Computed values

hexagonal WSi<sub>2</sub> (space group #180), +2% equibiaxial strain in (10-10)
functional: AM05
remark: without LO-TO splitting
top zone-centre optical mode: 420 1/cm
experiment: WSi2 (I4/mmm): highest zone-centre phonon = 450 cm⁻¹ (film, Raman scattering)

NH<sub>4</sub>At (space group #44)
functional: N12
CBM effective mass: 0.31 mₑ

RbZn<sub>4</sub>P<sub>2</sub>As (space group #123)
functional: HSE06 hybrid DFT
calculated E<sub>gap</sub>: 0.96 eV

Mg2CuAlSe4 (space group I-42m), +1.5% biaxial strain in the (100) plane
functional: PET-OMAD-S (machine-learned potential)
ΔE vs. the undeformed cell: 1.854 meV per atom
mean biaxial stress (tension positive): 0.821 GPa

Cd<sub>4</sub>ZnS<sub>4</sub>Se (space group #160), +2.4% equibiaxial strain in (0001)
functional: HISS+SOC
calculated E<sub>gap</sub>: 2.36 eV

GeSi<sub>7</sub>C<sub>2</sub> (space group #160), at a pressure of 2 GPa
functional: DFT (PBEsol)
electronic DOS in a window of about ±0.2 eV centered on the Fermi energy: 0.125 states/eV per atom

MgNb<sub>2</sub>Rh<sub>3</sub> (space group #123)
functional: HSE06 hybrid DFT
single-crystal elastic constant C44: 83.94 GPa
Voigt-Reuss-Hill Poisson ratio ν<sub>VRH</sub>: 0.366

LaHfGa<sub>2</sub> (space group #65)
functional: HISS
electronic DOS in a window of about ±0.4 eV centered on the Fermi energy: 0.643 states/eV per atom